Simulation summary

PBE0@PBE run on Al3P2As (010) (space group Imm2, orthorhombic), 17.6 Å film finished: IP = 6.3 eV
HSE06 run on ceria (CeO2), (111) surface, 12.5 Å film finished: IP = 7.2 eV [experiment: CeO2 (Fm-3m): ionisation energy 7.55 eV (film, (111) face, photoelectron spectroscopy)]
HSE06 run on Al2GaP3 (11-20) (space group P3m1, trigonal), 3.9 Å film finished: IP = 6.4 eV
LDA run on ordered Sc0.5Ga0.5N (11-20) (space group P3m1, trigonal), 8.4 Å film finished: IP = 4.7 eV
PBE run on Zr8S12TeSe3, 2D form finished: IP = 5.7 eV
HSE06 run on corundum-type In2O3 (0001) (space group R-3c, rhombohedral), 4.8 Å film finished: IP = 6.5 eV [experiment: In2O3 (Ia-3): ionisation energy 8.15 eV]
PBE+D3 run on GaBaLiP2 (100) (space group I-4m2, tetragonal), 4.0 Å film finished: IP = 3.6 eV
HSE06 run on Sn3HfSe2S6, 2D form finished: IP = 7.1 eV